First-principles data

formula, space group, system, experiment, theory, remark, result
W2SeO9, No. 65, in the unit cell of W2MoO9, -, DFT (PBEsol), doubtful, average DOS within approximately ±0.4 eV of the Fermi level 0.314 states/eV per atom
InGaAl2P4, No. 115, -, -, DFT (PBE), -, G_Hill 42.95 GPa; aggregate Young's modulus Y (VRH) 108.2 GPa; elastic constant C11 141.2 GPa; elastic constant C12 29.09 GPa; elastic constant C13 55.16 GPa
MoReS4, No. 164, pressurized to 2 GPa, -, rVV10, -, calculated VBM–CBM gap 0.0 eV
RbVCrO6, No. 74, pressurized to 6 GPa, -, PBE+rVV10L, -, calculated VBM–CBM gap 0.7 eV
HfSn3S8, No. 166, +0.5% isotropic strain within the (0001) plane, -, PET-OMAD-S (machine-learned potential), -, strain energy Es 0.377 meV/atom; mean in-plane normal stress in the tension-positive convention 0.513 GPa
Ga2AlP2Sb, No. 156, -, -, DFT (r2SCAN), -, θD from the mean sound velocity 381.3 K
Cs3ClBr2, No. 187, -, -, DFT (PBE), -, cell volume per atom 48 Å^3/atom
Hf3VO8, P-4m2, -, -, PET-OMat-S (machine-learned potential), -, lowest zone-center optical phonon frequency (negative if imaginary) -82.37 cm⁻¹
YGaAl2N4, No. 111, -, -, DFT (PBE), -, calculated VBM–CBM gap 1.9 eV
Ga5AlP6, P3m1, -, -, DFT (PBEsol), -, calculated VBM–CBM gap 1.5 eV
SbAlNP, No. 160, -, -, DFT-LDA, without LO-TO splitting, highest optical phonon frequency at Γ 605 cm⁻¹
VMo3P4, Pmm2, +3% uniaxial strain along [001], -, DFT (PBE), -, average DOS within approximately ±0.2 eV of the Fermi level 0.581 states/eV per atom; strain energy Es 9.427 meV/atom; applied uniaxial stress (σ > 0 for tension) 6.954 GPa
GeSi3O8, No. 5, "uniaxial [010] strain of +2.4%, laterally clamped", -, AM05, -, calculated smallest valence-to-conduction band gap at the same k-point 4.509 eV
In2NP, No. 187, -, -, vdW-DF-cx, -, cell volume per atom 24 Å^3/atom
HfNbN2, C2/m, -, -, DFT (r2SCAN), -, cell volume per atom 11 Å^3/atom
Ti5Se4, No. 87, -, -, r²SCAN+D3(BJ)-ATM, -, average DOS within approximately ±0.2 eV of the Fermi level 0.703 states/eV per atom
YScN2, No. 227, -, -, PET-OMat-S (machine-learned potential), -, G_Hill 126.7 GPa; aggregate Young's modulus Y (VRH) 304.6 GPa; ω_max(Γ) of the simulation cell 575.2 cm⁻¹; total energy with respect to the P4/mmm-ordered phase -30.83 meV/atom; Hill-averaged Poisson ratio 0.202; aggregate compressional wave velocity VP 8.139 km/s
8H-SiC, P63mc, "+1% uniaxial strain along [1-100], other dimensions held", -, DFT (PBE), -, mean distance to the closest neighbouring atom 1.900 angstrom; shortest C–neighbor distance in the first coordination shell 1.900 angstrom; distance from C to its farthest first-shell neighbor 1.909 angstrom
LiTaO3, R-3c, -, LiTaO3 (R3c): band gap 4.7 eV, PBE0@PBE, -, calculated VBM–CBM gap 5.7 eV
Ba4Bi3, No. 220, -, a = 10.55 Å (diffraction), DFT (r2SCAN), -, cell parameter a 10.67 angstrom; theoretical density 6.434 g/cm3; mean distance to the closest neighbouring atom 3.572 angstrom; shortest Ba–neighbor distance in the first coordination shell 3.572 angstrom; distance from Ba to its farthest first-shell neighbor 4.090 angstrom
ScGaInAlO6, No. 8, -0.8% strain applied along the [010] axis, -, DFT (PBE), -, me* 0.35 m_e
Ge3Si3N8, No. 5, -, -, DFT-LDA, -, me* 0.43 m_e
Mg2Zn2TeSe3, Fmm2, -, -, DFT (PBE), -, distance from Zn to its farthest first-shell neighbor 2.655 angstrom
Hg2SeTe, No. 115, [110]–[001] shear strain: +1.8%, -, PET-OMat-S+D3(BJ) (machine-learned potential), -, strain energy Es 0.573 meV/atom; shear stress component 0.261 GPa